With Boltzmann equation in r2SCAN+U, we obtain for MnPtRh$_{2}$O$_{6}$ (space group R3, #146) (temperature: 300) (remark: without scattering by spins) a κ$_{l}$,avg at T = 300 K from r²SCAN+U of 21.9 W/(m·K), a smallest principal value of the lattice thermal conductivity tensor at 300 K from the Boltzmann transport equation with r²SCAN+U of 19.75 W/(m·K) and a κ$_{lat}$ anisotropy ratio (max/min) at 300 K from BTE calculations using r2SCAN with a Hubbard U correction of 1.16.
With r²SCAN, we obtain for LiAlH$_{4}$ (lithium aluminum hydride) (space group Cmmm, #65) an average volume per atom of 8.6 Å3/atom. In the lab, LiAlH4 (P21/c) shows a volume of 11.47 Å³/atom (diffraction).
With strained cells' levels (r2SCAN, without spin-orbit coupling), we obtain for Te3S (space group P3121) (temperature: 600, bands: hse06, carriers: electrons, doping: 19) an electron deformation potential of 2.0 eV.
Calculations on Ca$_{3}$Mg$_{6}$SnGeSi$_{3}$ (space group P6$_{3}$, #173) with HSE yield a calculated direct gap E$_{g}$^dir of 0.60 eV.
Calculations on LiSr$_{2}$La$_{3}$Al$_{2}$Ta$_{2}$O$_{15}$ (space group R-3c, #167) with r²SCAN yield a formation energy of -3.40 eV atom⁻¹.
Calculations on ErGa$_{6}$ (space group P4/nbm, #125) with isotropic Eliashberg theory in r2SCAN yield a superconducting transition temperature from isotropic Eliashberg theory of 0.8 K.
Calculations on BaSr$_{3}$Mn$_{4}$O$_{12}$ (space group P-3m1, #164) with r2SCAN+U, with HSE06's ε∞ yield a max. Gamma-point phonon frequency (incl. LO/TO splitting) of 812 1/cm and a largest principal refractive index of 2.50.
With r²SCAN, we obtain for perovskite lanthanum indate a bulk elastic modulus of 159 GPa.
Calculations on the (101) surface of HgZn2Be7Te10 (space group P-4m2) with r2SCAN+rVV10 yield a surface energy γ of 0.55 J/m².
With r²SCAN, we obtain for Ni3CoO7 (space group P-1) a magnetic moment of 0.09 Bohr magnetons per atom.
With r²SCAN, we obtain for YAg$_{6}$Zn$_{6}$ (space group Immm, #71) a ρ$_{ph}$(300 K) along the best-conducting direction (r2SCAN, SOC-corrected where applicable) of 16.59 μΩ cm.
With r²SCAN, we obtain for the Mg$_{4}$GeP$_{4}$ (210) surface (space group P-43m, #215) a surface energy γ of 0.28 J/m².
With GGA-PBEsol, we obtain for the (112) surface of Tc5Si3 (space group I4/mcm) a surface energy γ of 2.47 J/m².
Calculations on RuCu$_{7}$H$_{6}$ (space group Fm-3m, #225) with r²SCAN yield a magnetic moment of 0.00 Bohr magnetons per atom.
Calculations on Ag$_{2}$ZnSnTe$_{4}$ (space group I-4, #82) (temperature: 300) with Boltzmann equation in PET-MAD, on a structure that the potential relaxed and DFT didn't yield an average phonon thermal conductivity at 300 K from Boltzmann transport with an ML potential of 1.93 W/(m·K), a MLIP-BTE lattice thermal conductivity κ$_{L}$ in the best-conducting direction at 300 K of 1.97 W/(m·K), a Boltzmann-transport lattice thermal conductivity κ$_{l}$ along the poorest-conducting direction at 300 K from a machine-learned force field of 1.86 W/(m·K), a κ$_{ph}$ anisotropy ratio (max/min, 300 K, MLFF + BTE) of 1.06, a mean phonon thermal conductivity κ$_{ph}$ at 300 K for isotopically pure material (Boltzmann transport, machine-learned force field) of 1.94 W/(m·K) and an avg. phonon linewidth/frequency (300 K, BTE, ML potential) of 3.18 %.
With r²SCAN, we obtain for Tl$_{2}$HfSi$_{3}$O$_{9}$ (space group P6$_{3}$/m, #176) a bulk elastic modulus of 75 GPa.
Calculations on LiMoO$_{2}$ (space group F-43m, #216) with HSE yield an average volume per atom of 8.9 Å3/atom.
With r2SCAN+rVV10, we obtain for the CsAu$_{3}$ (0001) surface (space group P-62m, #189) an E$_{vac}$ − E$_{F}$ of 1.50 eV.
With r2SCANh, we obtain for La2GeP2O2 (space group P-4m2) a static dielectric constant of 20.3.
With MPB, on r2SCAN with the gap of HSE06, we obtain for Ga$_{2}$AlAs$_{3}$ (space group I-4m2, #119) a minimum center-to-center spacing of two waveguides at a wavelength of 1550 nm of 1132 nm.
Calculations on NaNi$_{2}$O$_{4}$ (space group P2$_{1}$/m, #11) with r2SCAN+U yield a bulk elastic modulus of 93 GPa.
Calculations on Sr2VWO6 (space group P4/mmm) with r²SCAN yield a shear elastic modulus of 104 GPa and a Young modulus of 261 GPa.
Calculations on Ti$_{2}$GeN (space group P6$_{3}$/mmc, #194) with r²SCAN yield a shear elastic modulus of 95 GPa and a Young modulus of 242 GPa.
Calculations on In$_{2}$Ga$_{3}$O$_{7}$ (space group P6$_{3}$/mmc, #194) with r²SCAN yield a formation energy of -1.85 eV atom⁻¹.